First-principles data

## tetragonal MoHfO5 (I4mm)
DFT (LDA) results
remark: doubtful: it includes the strain energy of another functional's geometry
formation energy from the elements: -2.77 eV per atom

## monoclinic ZrHf2GeO8 (P2/m), -0.5% biaxial strain in the (001) plane
MACE-MPA-0 (machine-learned potential) results
total energy per atom referenced to zero strain: 0.509 meV/atom
⟨σ_∥⟩ (tension positive): -1.348 GPa

## rutile NbO2
DFT (PBE) results
atomic volume: 12.0 Å³/atom
experimental value: NbO2 (I41/a): volume 11.71 Å³/atom (diffraction)

## ScBN2 (P3m1)
GW (G0W0 from LDA) results
calculated lowest direct bandgap: 3.110 eV

## hexagonal Sn2Mn3Zr3 (P-6m2)
DFT (PBE) results
atomic volume: 19.2 Å³/atom

## monoclinic Ti3ZrSi4 (Pm), +1% biaxial strain in the (001) plane
DFT (r2SCAN) results
maximum first-shell bond length around titanium: 2.843 angstrom
strain perpendicular to the (001) plane: -0.810 %

## trigonal SnCdSeTe (P3m1), on the lattice of CdZnSeTe
DFT (PBE) results
mean density of states in a window of roughly ±0.2 eV centred on E_F: 0.171 states/eV per atom
average electron speed at the Fermi level: 4.666 10⁵ m/s

## orthorhombic Pt4GeSi3 (Cmc2_1), +1% biaxial strain in the (001) plane
DFT (r2SCAN) results
maximum first-shell bond length around platinum: 3.072 angstrom
strain perpendicular to the (001) plane: -0.936 %

## Cu3ZnO4 (Pmm2)
LDA+U results
mean density of states in a window of roughly ±0.2 eV centred on E_F: 0.426 states/eV per atom

## tetragonal Sn2CGe (P-4m2)
PET-OMat-S (machine-learned potential) results
remark: without LO-TO splitting
ω_max(Γ): 448 cm^-1

## orthorhombic MoWSi4 (Cmmm), +3% biaxial strain in the (100) plane, other dimensions held
DFT (LDA) results
total energy per atom referenced to zero strain: 41.69 meV/atom
⟨σ_∥⟩ (tension positive): 15.65 GPa

## trigonal InAl2As2Bi (P3m1), on the lattice of InAl2As2Sb
DFT (PBEsol) results
K_0: 57 GPa

## Sb2Te3, free-standing 2D crystal, -1.5% biaxial strain in its plane
DFT (LDA) results
lowest zone-center optical phonon frequency (negative if imaginary): 49.45 cm^-1

## tetragonal Co8NbTi3 (P-4m2)
DFT (PBE) results
mean density of states in a window of roughly ±0.4 eV centred on E_F: 1.412 states/eV per atom

## orthorhombic Nb2TiHfN4 (Pmm2)
DFT (PBEsol) results
maximum first-shell bond length around niobium: 2.258 angstrom

## tetragonal Al2Ga3Sb5 (I-4m2)
WC results
remark: doubtful: the gap is so narrow that the bands may be inverted
m_h* (harmonic average over directions): 0.049 m0

## cubic Se (Pm-3m)
r2SCAN+rVV10 results
atomic volume: 22.0 Å³/atom
experimental value: Se (P21/c): volume 30.13 Å³/atom (diffraction)

## In2SeS (Cm)
HSE06@PBE results
calculated band gap E_g: 1.11 eV

## monoclinic Li2GeS3 (Cc)
r2SCAN+rVV10 results
remark: doubtful: it includes the strain energy of another functional's geometry
formation energy from the elements: -1.09 eV per atom

## CdMnSe2 (P3m1)
PET-OMat-S (machine-learned potential) results
remark: not the ground state
atomic volume: 27.8 Å³/atom

## tetragonal Al2MgS2Se2 (I4_1md), +3.6% biaxial strain in the (001) plane, other dimensions held
DFT (PBEsol) results
average nearest-neighbor distance: 2.508 angstrom
distance from magnesium to the closest atom in its first coordination shell: 2.506 angstrom
maximum first-shell bond length around magnesium: 2.599 angstrom

## orthorhombic AuRhGe2 (Pmn2_1)
PET-OMAD-S (machine-learned potential) results
lowest zone-center optical phonon frequency (negative if imaginary): 57.60 cm^-1

## rhombohedral NbLi2SbO6 (R3)
DFT (PBE) results
formation energy from the elements: -2.14 eV per atom

## trigonal Hg2SSe (P3m1)
DFT (LDA) results
atomic volume: 26.4 Å³/atom